Q: What does DFT-HSE06 give for neutral V_Ta in TaIrO4 (C2/m, #12) (supercell size: 48 atoms)?
A: The calculated widest gap in the density of states around E_F is 0.707 eV, the calculated HOMO-LUMO energy gap ΔE_HL is 0.707 eV, the net spin magnetization integrated over the cell is 3 μB and the largest local magnetic moment (spin contribution) is 0.940 μB.

Task: estimate the DFT-HSE06 result for neutral In_Al in ordered In0.25Ga0.5Al0.25Sb (I-42m, #121) (supercell size: 32 atoms).
Answer: calculated widest gap in the density of states around E_F 0.769 eV and calculated HOMO-LUMO energy gap ΔE_HL 0.769 eV

Q: What does optB88-vdW give for Na2SrO2 (P-3m1, #164)?
A: The calculated widest gap in the density of states around E_F is 2.880 eV and the calculated HOMO-LUMO energy gap ΔE_HL is 2.880 eV.

Task: estimate the DFT-HSE06 result for Ga3Al4P6As (R3m, #160).
Answer: calculated widest gap in the density of states around E_F 1.829 eV and calculated HOMO-LUMO energy gap ΔE_HL 1.829 eV

Q: What does DFT-HSE06 give for Al_Ge in ordered Sn0.5Ge2Si0.5N4 (I-4, #82) (substituted fraction x = 1/8) (remark: doubtful: the run may have ended in a false, metastable or unconverged electronic or spin state)?
A: The calculated widest gap in the density of states around E_F is 2.678 eV, the calculated HOMO-LUMO energy gap ΔE_HL is 0.000 eV and the largest local magnetic moment (spin contribution) is 0.199 μB.

Task: estimate the DD-RSH-CAM result for Ca_Ti in β-Al2TiO5 (Cmcm, #63) (substituted fraction x = 1/6).
Answer: calculated widest gap in the density of states around E_F 6.059 eV and calculated HOMO-LUMO energy gap ΔE_HL 6.059 eV

Q: What does rev-vdW-DF2 give for KNa2Au3P2 (R-3m, #166)?
A: The calculated widest gap in the density of states around E_F is 0.238 eV and the calculated HOMO-LUMO energy gap ΔE_HL is 0.238 eV.

Q: What does RS-DDH give for Pd_Al in rhombohedral perovskite LaAlO3 (substituted fraction x = 1/8) (remark: doubtful: the run may have ended in a false, metastable or unconverged electronic or spin state)?
A: The calculated widest gap in the density of states around E_F is 2.409 eV, the calculated HOMO-LUMO energy gap ΔE_HL is 0.000 eV and the largest local magnetic moment (spin contribution) is 0.710 μB.
In the lab, undoped LaAlO3 (R-3c) shows a band gap of 5.6 eV (single crystal, optical measurement).

Q: What does DD-PBE0 give for LiBaP (P-6m2, #187)?
A: The calculated widest gap in the density of states around E_F is 1.400 eV and the calculated HOMO-LUMO energy gap ΔE_HL is 1.400 eV.

Task: estimate the LAK result for Re_V in α-Zn3V2O8 (substituted fraction x = 1/4).
Answer: calculated widest gap in the density of states around E_F 2.089 eV and calculated HOMO-LUMO energy gap ΔE_HL 0.937 eV
In experiments on undoped Zn3V2O8 (Cmce), the band gap is 2.96 eV (powder, UV-vis absorption edge with integrating sphere).

Task: estimate the PBE0 result for Sr4Sn4O11 (Pm, #6) (remark: doubtful).
Answer: calculated widest gap in the density of states around E_F 1.378 eV

Task: estimate the r²SCAN+D3(BJ)-ATM result for neutral Ar_i in Cu2ZnGeS2Se2 (Fmm2, #42) (supercell size: 40 atoms).
Answer: calculated widest gap in the density of states around E_F 0.542 eV and calculated HOMO-LUMO energy gap ΔE_HL 0.542 eV
In experiments on Cu2ZnGeS2Se2 (alloy, I-4), the band gap is 1.69 eV (film, external quantum efficiency edge).

Task: estimate the DFT-HSE06 result for BaCoS2O8 (C2/m).
Answer: calculated widest gap in the density of states around E_F 4.854 eV, calculated HOMO-LUMO energy gap ΔE_HL 4.854 eV and largest local magnetic moment (spin contribution) 2.712 μB

Q: What does PBEsol+D3(BJ) give for Al2O3 (Pbcn, #60)?
A: The calculated widest gap in the density of states around E_F is 5.504 eV and the calculated HOMO-LUMO energy gap ΔE_HL is 5.504 eV.
Measurements on Al2O3 (phase not stated) find a band gap of 8.7 eV (approximate value).

Q: What does HISS give for Cl_Te in half-Heusler TiFeTe (substituted fraction x = 1/16)?
A: The calculated widest gap in the density of states around E_F is 0.416 eV, the net spin magnetization integrated over the cell is 1 μB and the largest local magnetic moment (spin contribution) is 2.120 μB.

Task: estimate the DFT-HSE06 result for Cl_Se in LiCu2TaSe4 (P-42m, #111) (substituted fraction x = 1/16).
Answer: calculated widest gap in the density of states around E_F 1.320 eV, calculated HOMO-LUMO energy gap ΔE_HL 0.951 eV, net spin magnetization integrated over the cell 1 μB and largest local magnetic moment (spin contribution) 0.562 μB

Q: What does sX-LDA give for a sheet of InSbO3?
A: The calculated widest gap in the density of states around E_F is 4.104 eV and the calculated HOMO-LUMO energy gap ΔE_HL is 4.104 eV.

Task: estimate the HSEsol result for P substituting for N (6-fold site) in LaTaN2O (Fmm2) (1 in 16).
Answer: calculated widest gap in the density of states around E_F 1.596 eV and calculated HOMO-LUMO energy gap ΔE_HL 1.596 eV
Measurements on undoped LaTaN2O (perovskite) find an optical gap of 2.0 eV (powder, from absorption onset wavelength, diffuse reflectance).

Q: What does AM05 give for neutral Hf_Ti (site 1 of 2) in ordered Hf0.25Ti0.75O2 (Immm, #71) (supercell size: 36 atoms)?
A: The calculated widest gap in the density of states around E_F is 2.027 eV and the calculated HOMO-LUMO energy gap ΔE_HL is 2.027 eV.

Q: What does DFT-HSE06 give for O_P in a sheet of P (substituted fraction x = 1/48) (remark: doubtful: the cell isn't fully relaxed)?
A: The calculated widest gap in the density of states around E_F is 1.159 eV and the calculated HOMO-LUMO energy gap ΔE_HL is 0.000 eV.

Task: estimate the DFT-HSE06 result for S_N (4-fold site) in LiCaMgSiN3 (C2/m, #12) (substituted fraction x = 1/12).
Answer: calculated widest gap in the density of states around E_F 2.640 eV, calculated HOMO-LUMO energy gap ΔE_HL 1.045 eV, net spin magnetization integrated over the cell 1 μB and largest local magnetic moment (spin contribution) 0.062 μB
Experimentally, LiCaMgSiN3 (C2/m) has a band gap of 4.6 eV (powder, doped, UV/vis reflectance edge).

Task: estimate the DFT-PBEsol result for Bi_Se (site 2 of 2) in RbSe (P31m, #157) (substituted fraction x = 1/18) (remark: doubtful).
Answer: calculated widest gap in the density of states around E_F 0.375 eV

Q: What does OFR2 give for Se_C in Al4CO4 (Cmc21, #36) (substituted fraction x = 1/6)?
A: The calculated widest gap in the density of states around E_F is 2.418 eV and the calculated HOMO-LUMO energy gap ΔE_HL is 1.176 eV.

Task: estimate the DFT-HSE06 result for neutral V_Cd (site 1 of 4) in Cd4Zn2S5Te (Cm, #8) (supercell size: 24 atoms) (remark: doubtful: the moment doesn't fit the electron count, so bands are partly filled on this k-mesh).
Answer: calculated widest gap in the density of states around E_F 1.737 eV, calculated HOMO-LUMO energy gap ΔE_HL 0.000 eV, net spin magnetization integrated over the cell 0.983 μB and largest local magnetic moment (spin contribution) 0.250 μB

Task: estimate the DFT-HSE06 result for BaV3O8 (P21/m) (remark: doubtful).
Answer: calculated widest gap in the density of states around E_F 2.799 eV

Q: What does HISS give for Sn_Al in a sheet of AlCl3 (substituted fraction x = 1/8)?
A: The calculated widest gap in the density of states around E_F is 3.467 eV, the calculated HOMO-LUMO energy gap ΔE_HL is 1.341 eV, the net spin magnetization integrated over the cell is 1 μB and the largest local magnetic moment (spin contribution) is 0.330 μB.

Q: What does DFT-HSE06 give for neutral V_As (site 3 of 4) in ordered AlP0.375As0.5Sb0.125 (Pm, #6) (supercell size: 64 atoms)?
A: The calculated widest gap in the density of states around E_F is 0.534 eV, the calculated HOMO-LUMO energy gap ΔE_HL is 0.534 eV, the net spin magnetization integrated over the cell is 1 μB and the largest local magnetic moment (spin contribution) is 0.181 μB.

Q: What does HSE06+D3(BJ) give for a neutral Ca vacancy in CaI2 (R-3m) (36-atom cell) (remark: doubtful: a hybrid seldom loses a moment, so this one has probably kept a false state from its start)?
A: The calculated widest gap in the density of states around E_F is 4.229 eV, the calculated HOMO-LUMO energy gap ΔE_HL is 0.196 eV, the net spin magnetization integrated over the cell is 0.000 μB and the largest local magnetic moment (spin contribution) is 0.120 μB.
Experimentally, undoped CaI2 (P-3m1) has a band gap of 6.0 eV.

Task: estimate the DFT-HSE06 result for Dy_Lu in scheelite-type LuVO4 (I41/a, #88) (substituted fraction x = 1/4) (remark: doubtful).
Answer: calculated widest gap in the density of states around E_F 4.127 eV and calculated HOMO-LUMO energy gap ΔE_HL 4.127 eV
Experimentally, undoped LuVO4 (I41/amd) has a band gap of 3.79 eV (normal-incidence reflectance maximum).

Q: What does SOGGA give for a neutral Cr vacancy in Ca2CrNbO6 (P21/c) (40-atom cell) (remark: not the ground state; doubtful)?
A: The calculated widest gap in the density of states around E_F is 0.534 eV.

Task: estimate the DFT-HSE06 result for Bi_Mg in MgVO3 (Cmcm, #63) (substituted fraction x = 1/6).
Answer: calculated widest gap in the density of states around E_F 1.887 eV, calculated HOMO-LUMO energy gap ΔE_HL 1.569 eV, net spin magnetization integrated over the cell 7 μB and largest local magnetic moment (spin contribution) 0.812 μB

Task: estimate the MS-PBEl result for Lu_Hf in Ba3Hf2O7 (I4/mmm, #139) (substituted fraction x = 1/4).
Answer: calculated widest gap in the density of states around E_F 3.721 eV and calculated HOMO-LUMO energy gap ΔE_HL 0.000 eV